First-principles data

Formula	Space group	Case	measured	Method	Remark	Computed E_gap [eV]
Pt4SiP	R-3m	on the lattice of Rh4SiP	-	optB88-vdW	-	0.00
Ba2ZnO3	Immm	-	-	HSE06	-	3.38
LiScAgAl	F-43m	-	-	LDA	doubtful: so small a gap may close between the k-points	0.08
Sr3AsCl3	Pm-3m	-	-	HSEsol	-	2.36
MgCd2BeS4	Pm	-	-	HSE06	-	3.03
HfPtNiIn	F-43m	-	-	LDA	-	0.00
WC-type molybdenum phosphide	-	shear strain of +3.6% between the [11-20] and [0001] directions	unstrained MoP (P-6m2): band gap 0 eV (a metal, no gap)	MS1	-	0.00
NbCu5	F-43m	at a pressure of 6 GPa	-	HSE06	-	0.00
Ba3PtO4	I4/mmm	biaxial ε_∥ = +1%, (001) plane	-	HSE06	-	3.07
CdNbAu2	P4/mmm	-	-	HSE06	-	0.00
Sn3Si6C	Imm2	at a pressure of 2 GPa	-	HSE06	-	0.00
CaLaPt	Cmcm	-	-	r²SCAN+rVV10	-	0.00
Y2CuAl3	P3m1	-	-	HSEsol	-	0.00
Cd3SSe2	Immm	-	-	r2SCAN	doubtful: the gap is so narrow that the bands may be crossed or inverted	0.08
Hf2TiGeO8	Cmm2	-	-	HSE06	-	3.81
AgAu2TlTiS4	P-42m	-	-	GW (G0W0 from r²SCAN)	-	1.75